Simulation summary

| formula | space group | system | observed | method | remark | average volume per atom [A^3/atom] |
|---|---|---|---|---|---|---|
| TiNbWAl | P4mm | at 2.5 GPa | - | DFT-HSE06 | - | 16.1 |
| BaLaCu2Sb2 | P-3m1 | - | - | WC | - | 26.1 |
| MgMn5SSe5 | Cm | - | - | DFT-r2SCAN | not the ground state | 20.0 |
| InGa7Se6S2 | P3m1 | under uniaxial strain of +2% in the [11-20] direction | - | r2SCAN+D3(BJ) | - | 24.6 |
| BaLa2ZnS5 | I4/mcm | - | volume 24.20 Å³/atom (diffraction) | r2SCAN+D4 | - | 24.1 |
| InGa3P3Sb | P3m1 | - | - | DFT (LDA) | - | 23.0 |
| L1₂-ordered Pt3Ag | - | under uniaxial strain of -0.8% in the [001] direction | unstrained Pt3Ag (Pm-3m): volume 14.83 Å³/atom (diffraction) | DFT-PBEsol | - | 15.3 |
| K2NaNbSe4 | I-42m | - | - | SevenNet-0 (machine-learned potential) | - | 31.1 |
| KSrP | F-43m | - | - | MS2 | - | 33.6 |
| BaSbAsO6 | P312 | at 8 GPa | - | DFT-HSE06 | - | 13.6 |
| Cs2PdH2 | I4/mmm | - | - | DFT-PBEsol | - | 25.5 |
| Ag4Hg | Immm | - | - | DFT-r2SCAN | - | 18.1 |
| SrCaRu2P2 | Imma | - | - | DFT-PBEsol | - | 21.9 |
| MgPbSSe | P4/mmm | - | - | MS-B86bl | - | 24.6 |
| W6GeSi2 | P-62m | - | - | DFT (LDA) | - | 14.4 |
| In3P2Sb | Cm | - | - | PET-OMAD-S (machine-learned potential) | - | 28.2 |
| Ti2Ni2GeSi | R3m | - | - | WC | - | 14.4 |
| Lu2S2Te | Immm | - | - | DFT-r2SCAN | - | 28.2 |
| SbInO3 | Pnma | - | - | DFT-PBEsol | - | 13.3 |
| Li2NaInCl6 | R3 | -0.8% biaxial strain in the (10-10) plane | - | DFT-r2SCAN | - | 21.9 |
| BaRuAs | P4/nmm | - | - | DFT-HSE06 | - | 28.9 |
| NbVF6 | I4/mmm | - | - | DFT-PBEsol | - | 15.7 |
| Ge4PbC3 | P3m1 | - | - | DFT-PBEsol | - | 16.1 |
| Nb2Ta | C2/m | under uniaxial strain of +1.5% in the [100] direction | - | DFT-PBEsol | doubtful: it relaxed to a cell whose proportions differ from the given one's by over 8% | 17.6 |
| Ga4AsP2Sb | I-4 | - | - | GFN1-xTB (tight binding) | - | 24.3 |
| YCuOTe | P4/nmm | - | - | DFT-PBEsol | - | 18.0 |
| trirutile-type MgBi2O6 | - | under uniaxial strain of +3% in the [001] direction | - | DFT-r2SCAN | - | 12.8 |
| Hf2GeS4Se2 | Cm | - | - | vdW-DF | - | 25.6 |
| Pb2HfTiO6 | Imm2 | - | - | DFT-r2SCAN | - | 14.2 |
| CdSbO2F | P21/m | biaxial ε_∥ = +1%, (100) plane | - | r2SCAN+D3(BJ) | - | 15.4 |
| Sn2NiF6 | P-3 | - | - | r2SCAN+rVV10 | - | 13.5 |
| YTlSe2 | P63/mmc | +2% biaxial strain in the (0001) plane | - | DFT-PBEsol | - | 28.4 |